Simulation summary

hexagonal CdS2Sn (space group P63mc, no. 186) by rVV10 => elastic constant C13 22.60 GPa, elastic constant C33 79.38 GPa, elastic constant C44 6.16 GPa, Poisson's ratio (Hill average) 0.383, longitudinal speed of sound in a polycrystal 3.336 km/s, transverse speed of sound in a polycrystal 1.454 km/s
NaLiCa2AsP (space group Pmm2), 1 + 1 superlattice by PBEsol => shear modulus (Hill average) 19.76 GPa, Young's modulus (Hill average) 50.78 GPa, highest zone-centre vibration of the computed cell 311.9 cm⁻¹, Poisson's ratio (Hill average) 0.285, longitudinal speed of sound in a polycrystal 5.197 km/s, transverse speed of sound in a polycrystal 2.850 km/s
Pd2Zn3 (space group P-3m1) by r2SCAN+D3(BJ) => formation energy -0.4 eV/atom
trigonal C4NbSi2Ta (space group P3m1, no. 156), -4.5% biaxial strain in the (10-10) plane by LDA (remark: doubtful) => density of states within about 0.2 eV of the Fermi level 0.316 states/eV per atom
cubic Cd3In4MgPt4 (space group P-43m, no. 215) by r2SCAN+rVV10+SOC => volume 21 Å³/atom
AlN (space group F-43m), at 4 GPa by r²SCAN => lattice constant a 4.341 Å, density 3.329 g/cm³, mean distance to the nearest neighbour 1.880 Å, shortest distance from N to its first shell of neighbours 1.880 Å, longest distance from N to its first shell of neighbours 1.880 Å, change in volume -1.803 % [lab value: AlN (hexagonal, P63mc) at ambient pressure: density 3.255 g/cm³ (298 K); AlN (zincblende, F-43m) at ambient pressure: a = 4.38 Å (298 K)]
orthorhombic Ag2Ba3CaIr2N2 (space group Fmmm, no. 69) by r²SCAN => mean distance from Ca to its 2 nearest neighbours 2.655 Å
orthorhombic AsGa4N2Sb (space group Pmm2, no. 25) by BEEF-vdW => volume 20 Å³/atom
rhombohedral CuGaLaPt (space group R3m, no. 160) by PBEsol (remark: without LO-TO splitting) => highest zone-center phonon 214 cm-1
rhombohedral BiNaSe2 (space group R-3m, no. 166), on the lattice of NaErSe2 by r²SCAN => lowest optical phonon at the zone centre (negative if imaginary) 78.15 cm⁻¹
Heusler AlCo2Ti, +2.4% biaxial strain in the (001) plane by PBEsol => calculated band gap 0.0 eV
anti-CdCl2-type CY2, +0.8% biaxial strain in the (0001) plane by HSE12s => density of states within about 0.2 eV of the Fermi level 0.623 states/eV per atom, mean Fermi velocity 2.185 10⁵ m/s, energy relative to the unstrained cell 1.817 meV/atom, mean in-plane stress, positive in tension 1.595 GPa
cubic IrLiSiZr (space group F-43m, no. 216) by HSE06 (remark: doubtful: it includes the strain energy of another functional's geometry) => formation energy -1.0 eV/atom
ReAl5 (space group Amm2) by r2SCAN+rVV10 => volume 15 Å³/atom
trigonal AlAs2Ga2P (space group P3m1, no. 156), +1.5% biaxial strain in the (0001) plane by r²SCAN => volume 22 Å³/atom
zinc blende CdSe, -1% biaxial strain in the (110) plane by r²SCAN (remark: without LO-TO splitting) => highest zone-center phonon 166 cm-1 [lab value: unstrained CdSe (zincblende, F-43m): zone-centre TO phonon 169 cm⁻¹ (300 K)]
tetragonal Mn3Nb2V (space group P4/mmm, no. 123) by r²SCAN => density 8.311 g/cm³, mean distance to the nearest neighbour 2.575 Å, lattice constant a 2.990 Å, lattice constant c 8.976 Å, mean distance from the V site to its 8 nearest neighbours 2.534 Å
orthorhombic Pt2Ta (space group Cmcm, no. 63) by PBEsol => volume 16 Å³/atom [lab value: volume 15.90 Å³/atom (diffraction)]
orthorhombic Hf3InTi (space group Imm2, no. 44) by r²SCAN => density of states within about 0.4 eV of the Fermi level 0.990 states/eV per atom, highest zone-centre vibration of the computed cell 217.5 cm⁻¹, energy of mixing from Ti4In and Hf4In in the Immm structure 6.860 meV/atom
chalcopyrite CuInSe2 by PET-OMat-S (machine-learned potential) => volume 25 Å³/atom [lab value: volume 24.30 Å³/atom (293 K, diffraction)]
hexagonal CCsFO3Sr (space group P-6m2, no. 187) by SevenNet-0 (machine-learned potential) => elastic constant C44 15.65 GPa, Poisson's ratio (Hill average) 0.296, longitudinal speed of sound in a polycrystal 4.187 km/s, transverse speed of sound in a polycrystal 2.253 km/s, elastic Debye temperature 284.5 K
MnZn2CoSe4 (space group P-42m) by HSE06 => magnetic moment 1.0 μB/atom
trigonal AlB2N3 (space group P3m1, no. 156), +1% uniaxial strain along [11-20] by PBEsol => volume 7 Å³/atom
tetragonal BaCu2Mg2 (space group I4/mmm, no. 139), on the lattice of CaMg2Cu2 by PBEsol => lowest optical phonon at the zone centre (negative if imaginary) 114.3 cm⁻¹
monoclinic B2BaO6SrZn (space group Cm, no. 8) by r2SCAN+D3(BJ) => static dielectric constant 13
trigonal AgI6K2La (space group P-3m1, no. 164) by HSE06 => calculated smallest direct gap 3.623 eV
HfSn2 (space group Cmcm), -0.75% biaxial strain in the (001) plane by r2SCAN+rVV10 => density of states within about 0.2 eV of the Fermi level 0.326 states/eV per atom
InAl2P2Sb (space group I-4m2) by BEEF-vdW (remark: without LO-TO splitting) => highest zone-center phonon 390 cm-1
tetragonal LaSc4 (space group I4/mmm, no. 139), +2.4% uniaxial strain along [001] by LDA => density of states within about 0.2 eV of the Fermi level 1.855 states/eV per atom
Ba2Ni3 (space group P-3m1) by HISS => calculated band gap 0.0 eV
ZnBi2F8 (space group C2/m) by WC => lowest optical phonon at the zone centre (negative if imaginary) 74.62 cm⁻¹
cubic Si (space group Ia-3, no. 206), +0.5% biaxial strain in the (110) plane by spline MEAM (force field) => lowest optical phonon at the zone centre (negative if imaginary) 245.9 cm⁻¹